First-principles data

We ran r²SCAN on tetragonal Sc4BiSb3Te4 [I4mm, no. 107] (lattice fixed to that of Sc4BiSb3Se4) (remark: without LO-TO splitting) and found that its highest Γ-point phonon frequency is 285 1/cm.

When RhZn2Al [I-4m2] is calculated with PET-OMat-S (machine-learned potential), the lowest optical-branch frequency at the BZ center (negative for an imaginary mode) is 113.3 1/cm.

When monoclinic In2GaAlSe4 [C2, no. 5] ((001) biaxial strain, ε = +4.5%) is calculated with GGA-PBEsol (remark: doubtful: two programs disagree under PBEsol), the average of the two in-plane principal stresses (tension taken as positive) is 1.294 GPa.

We ran LDA on tetragonal CdAs2 [I4_122, no. 98] ((001) biaxial strain, ε = -1%) and found that its volume per atom is 23.8 Å3/atom.

We ran LDA on ScNi2Si2 [I4/mmm] and found that its density of states within about 0.2 eV of the Fermi energy is 0.697 states/eV per atom.

We ran WC on rhombohedral Ge3Si11 [R3m, no. 160] (remark: doubtful: it includes the strain energy of another functional's geometry) and found that its formation enthalpy is 0.01 eV per atom.

When cubic Pd2AgZn [Fm-3m, no. 225] (under 8 GPa pressure) is calculated with BEEF-vdW (remark: without LO-TO splitting), the highest Γ-point phonon frequency is 204 1/cm.

When wurtzite CdSe ((10-10) biaxial strain, ε = -2%) is calculated with PET-OMat-S (machine-learned potential), the lowest optical-branch frequency at the BZ center (negative for an imaginary mode) is 33.49 1/cm.

We ran HSE on tetragonal Ti2HfNbC4 [P4mm, no. 99] and found that its formation enthalpy is -0.93 eV per atom.

When monoclinic Sc3In2N5 [C2/m, no. 12] is calculated with HISS, the theoretical direct gap E_g,dir is 3.240 eV.

When tetragonal Ba3SrIn4N4 [I4mm, no. 107] is calculated with GGA-PBEsol, the formation enthalpy is -0.44 eV per atom.

We ran r²SCAN on Cu2Au2Ag [C2/c] (-0.75% biaxial strain in the (001) plane) and found that its a-axis lattice constant is 4.866 Å, its unit-cell edge length b is 13.55 Å, its lattice parameter c is 4.928 Å, its theoretical density is 13.86 g/cm³, its mean nearest-neighbour (NN) spacing is 2.649 Å and its distance from silver to the closest atom in its first coordination shell is 2.655 Å.

When NaAlAsH [P63mc] (+1% uniaxial strain along [11-20]) is calculated with evGW@r²SCAN, the theoretical direct gap E_g,dir is 4.112 eV.

We ran GGA-PBEsol on cubic LiMgHgAs [F-43m, no. 216] and found that its polycrystalline longitudinal sound velocity is 3.586 km s⁻¹, its transverse acoustic velocity v_T in polycrystalline form is 1.936 km s⁻¹ and its elastic Debye temperature θ_D is 242.4 K.

When tetragonal Mn3Pt2 [P4/mmm, no. 123] (-1% [100] uniaxial strain) is calculated with r²SCAN (remark: not the ground state; doubtful), the volume per atom is 15.0 Å3/atom.

We ran LDA on cubic Sc3PtO [Pm-3m, no. 221] and found that its density of states within about 0.2 eV of the Fermi energy is 1.101 states/eV per atom, its Hill shear modulus is 50.90 GPa, its E_VRH is 137.2 GPa, its second-order elastic constant C11 is 231.0 GPa, its second-order elastic constant C12 is 109.5 GPa and its second-order elastic constant C44 is 45.23 GPa.

We ran r²SCAN on In2AlGaS4 [P1] (remark: without LO-TO splitting) and found that its highest Γ-point phonon frequency is 466 1/cm.

When TaO (Fm-3m) is measured, the volume is 10.81 Å³/atom (diffraction). We ran TPSS on rhombohedral TaO [R-3m, no. 166] and found that its volume per atom is 11.1 Å3/atom.

We ran r²SCAN on tetragonal Cu3Ir [I4/mmm, no. 139] and found that its theoretical density is 12.94 g/cm³, its mean nearest-neighbour (NN) spacing is 2.582 Å, its a-axis lattice constant is 3.685 Å, its lattice parameter c is 7.235 Å and its mean Ir-site bond distance (CN = 12) is 2.590 Å.

We ran DD-RSH-CAM on trigonal CsYSnCl6 [P312, no. 149] ((0001) biaxial strain, ε = -1.5%) and found that its theoretical band-gap energy is 6.46 eV.

When tetragonal SrMoF6 [I4/m, no. 87] (-1% [110] uniaxial strain) is calculated with r²SCAN (remark: doubtful: two programs disagree under PBEsol), the tension-positive uniaxial stress is -0.243 GPa.

When trigonal Ta2C [P-31m, no. 162] is calculated with LAK, the density of states within about 0.4 eV of the Fermi energy is 0.333 states/eV per atom.

When NaAu2PSe4 [I222] (at 1.5 GPa) is calculated with PBEsol+D3(BJ), the theoretical band-gap energy is 0.99 eV.

When tetragonal PtAl4 [I4/mmm, no. 139] is calculated with EAM (force field), the incompressibility is 104 GPa.